DFT results

When a (100) slab of Ta2Si (space group I4/mcm, No. 140) (outermost layer Ta, subsurface Ta) is calculated with DFT (r2SCAN), the work function Φ is 3.89 eV.
We ran hybrid DFT (HSE06) on the (010) surface of BaNiO2 (space group Cmcm) (ending in Ba over 2 O, from the bulk band edges) and found that its electron affinity χ is 0.17 eV.
When a Sn self-interstitial (Sn(i)) in ilmenite-type MgSnO3 (space group R-3, No. 148) is calculated with r2SCAN with HSE06 band edges, the number of unpaired spins in charge state +4 is 0.00, the number of unpaired spins in charge state +3 is 1, the number of unpaired spins in charge state +2 is 0.00 and the number of unpaired spins in charge state 0 is 0.00.
We ran r2SCAN+rVV10 on the (331) surface of cubic K2PtBr6 (space group Fm-3m) (ending in 2 Br (out of KBr3) over KBr (out of KBr3) and Pt) and found that its calculated forbidden gap width at the crystal surface is 1.09 eV.
We ran DFT (r2SCAN) on a (0001) slab of corundum-type V2O3 (outermost layer V, subsurface 3 O) and found that its work function Φ is 3.40 eV. Experiment gives V2O3 (R-3c) a work function of 4.9 eV (average for clean surface).
We ran DFT (r2SCAN) on a (111) slab of ZrAs (space group Fm-3m, No. 225) (outermost layer a half layer of Zr, subsurface As) and found that its half the trace of the surface stress tensor (tensile positive) is -0.5 N/m.
When BiGaAl2S6 (space group C2/c, No. 15) is calculated with hybrid DFT (HSE06), the calculated single-layer band gap is 3.31 eV.
When a (100) slab of Ca2Sn3O8 (space group C2/m, No. 12) (outermost layer Ca, subsurface 4 O) is calculated with DFT (r2SCAN), the outward shift δz of outer Ca atoms with respect to mid-slab is -0.40 Å.
We ran r2SCAN+U on a randomly mixed alloy of Ba3Mn0.5V1.5O8 (space group R-3m, No. 166) and found that its average Mn–O bond length is 1.69 Å and its average V–O bond length is 1.71 Å.
We ran DD-RSH-CAM on a Te vacancy defect (v(Te)) in MgCd4Te5 (space group I-4m2, No. 119) (2c site (0, 0.5, 0.25)) (remark: further charges may be stable) and found that its charge-state transition level (2+/0) referenced to the VBM is 1.25 eV, its charge-state transition level (2+/0) under the CBM is 1.06 eV, its charge-state transition level (0/2-) referenced to the VBM is 2.03 eV and its charge-state transition level (0/2-) under the CBM is 0.27 eV.
When the (010) surface of Fe5CoAl6 (space group P2/m) (ending in 3 Al over Fe2Co) is calculated with DFT (r2SCAN), the work function Φ is 3.31 eV.
We ran r2SCAN+rVV10 with HSE06 band edges on Bi vacancy in BiScTe3 (space group R3m) (in the growth that favours it most) and found that its formation energy (EF = Eg/2) is -0.70 eV.
When a (20-1) slab of Ba2Bi2O2S3 (space group C2/m, No. 12) (outermost layer S, subsurface Bi, from the bulk band edges) is calculated with hybrid DFT (HSE06), the VBM depth below vacuum is 5.23 eV.
When a (10-10) slab of β-MoSi2 (space group P6222, No. 180) (outermost layer a half layer of Si, subsurface Mo, from the bulk band edges) is calculated with DFT (r2SCAN), the VBM depth below vacuum is 4.22 eV.
When a (010) slab of Ge2SeS (space group Pmc21, No. 26) (outermost layer Ge, subsurface S, from the bulk band edges) is calculated with hybrid DFT (HSE06), the electron affinity χ is 3.35 eV.
When Ca(H2PO4)2·H2O (space group P-1, No. 2) is calculated with r2SCAN+rVV10, the mean atomic volume is 10.2 Å³/atom. Measurements on it find a volume of 10.47 Å³/atom (diffraction).
When K on Ba's site in BaAgAs (space group P63/mmc) is calculated with r2SCAN+rVV10 with HSE06 band edges, the charge-state transition level (0/1-) referenced to the VBM is 0.01 eV and the charge-state transition level (0/1-) under the CBM is 0.68 eV.
When the (211) surface of La2NbO5 (space group I4/m) (ending in O (out of 4 O) over 3 O (out of 4 O) and Nb, from the bulk band edges) is calculated with DFT (r2SCAN), the VBM depth below vacuum is 6.54 eV.
When a (100) slab of Sc3FeSi3 (space group C2/m, No. 12) (outermost layer a half layer of Sc, subsurface a half layer of Si, a half layer of Si, a half layer of ScFe, a half layer of ScFe, a half layer of Si, Si, Sc, a half layer of Si, a half layer of Sc and Sc) is calculated with DFT (r2SCAN), the μ_loc (topmost Fe atoms) is 1.80 Bohr magnetons.
When Mg at the Cu position (Mg(Cu)) in Cu2BeSiTe4 (space group I-42m, No. 121) (in the growth limit that most favours this defect) is calculated with r2SCAN+rVV10 with HSE06 band edges (remark: further charges may be stable), the formation energy (EF = Eg/2) is 1.05 eV.
When interstitial O in SrGa2O4 (space group P21/c) is calculated with hybrid DFT (HSE06), the charge-state transition level (2+/1+) referenced to the VBM is 0.03 eV, the charge-state transition level (2+/1+) under the CBM is 4.90 eV, the charge-state transition level (1+/0) referenced to the VBM is 1.49 eV, the charge-state transition level (1+/0) under the CBM is 3.44 eV, the charge-state transition level (0/2-) referenced to the VBM is 3.22 eV and the charge-state transition level (0/2-) under the CBM is 1.71 eV.
When a (10-1) slab of C6H2Cl3OTl (space group C2/c, No. 15) (outermost layer H, subsurface Cl) is calculated with r2SCAN+rVV10, the half the trace of the surface stress tensor (tensile positive) is -0.1 N/m.
We ran r2SCAN+U on a (001) slab of Ni2Te3O8 (space group C2/c, No. 15) (outermost layer O, subsurface Te) and found that its surface energy per unit area is 0.53 J m-2.
We ran hybrid DFT (HSE06) on N at the Se position (N(Se)) in Ba4SeS3 (space group Cmmm, No. 65) and found that its charge-state transition level (1+/0) referenced to the VBM is 1.10 eV, its charge-state transition level (1+/0) under the CBM is 1.89 eV, its charge-state transition level (0/1-) referenced to the VBM is 1.98 eV and its charge-state transition level (0/1-) under the CBM is 1.01 eV.
When a F interstitial paired with a H interstitial (F(i)–H(i)) in monoclinic HfO2 (space group P21/c, No. 14) is calculated with DFT (r2SCAN) (remark: F_i–H_i can rearrange into a lower defect; the host may rearrange around F_i(0); F_i can rearrange into a lower defect), the Eb (positive means attraction) for F(i)^× + H(i)^• ⇌ (F(i)-H(i))^• is 0.39 eV.
We ran DFT (r2SCAN) on a (001) slab of Zn4V2O9 (space group P21, No. 4) (outermost layer 2 O (out of 3 O), subsurface O, V, a half layer of V, O, ZnO, O (out of 3 O) and 2 O) and found that its surface energy per unit area is 0.96 J m-2.
When Ba on K's site in K2TeI6 (space group P21/c) is calculated with DD-RSH-CAM (remark: further charges may be stable), the charge-state transition level (1+/0) referenced to the VBM is 2.10 eV, the charge-state transition level (1+/0) under the CBM is 0.60 eV, the charge-state transition level (0/1-) referenced to the VBM is 2.36 eV and the charge-state transition level (0/1-) under the CBM is 0.33 eV.
We ran hybrid DFT (HSE06) on a N vacancy defect (v(N)) in Zn2GeSiN4 (space group P21, No. 4) (on the 2a site, fractional coordinates 0.44, 0.87, 0.39) and found that its charge-state transition level (3+/1+) referenced to the VBM is 0.23 eV, its charge-state transition level (3+/1+) under the CBM is 3.93 eV, its charge-state transition level (1+/0) referenced to the VBM is 2.86 eV, its charge-state transition level (1+/0) under the CBM is 1.30 eV, its charge-state transition level (0/1-) referenced to the VBM is 3.31 eV and its charge-state transition level (0/1-) under the CBM is 0.85 eV.
When a K vacancy defect (v(K)) in KCu4AsS4 (space group P21, No. 4) (in the growth limit that most favours this defect) is calculated with r2SCAN with HSE06 band edges, the formation energy (EF = Eg/2) is 0.30 eV.
When a (10-1) slab of monoclinic Sr2CoWO6 (outermost layer O, subsurface O and O, from the bulk band edges) is calculated with hybrid DFT (HSE06), the VBM depth below vacuum is 6.38 eV.
When a S-on-In antisite defect (S(In)) in BiInS3 (space group Pnma, No. 62) is calculated with r2SCAN+rVV10 with HSE06 band edges, the ZPL energy for hole capture by the 0 charge state is 1.35 eV, the relaxation energy for hole capture in charge state 0 is 0.79 eV, the average phonon energy for hole capture in charge state 0 is 14 meV, the lower-bound estimate of the Huang–Rhys parameter S for hole trapping in charge state 0 is 54.7, the classical activation energy for non-radiative capture of a hole by the defect with charge 0 is 0.10 eV and the vertical emission energy for radiative hole capture by the 0 state is 0.56 eV.
When Mg on Y's site in orthorhombic YF3 (space group Pnma) is calculated with r2SCAN with HSE06 band edges (remark: further charges may be stable), the emission linewidth at room temperature for electron capture by the 0 charge state is 1.03 eV.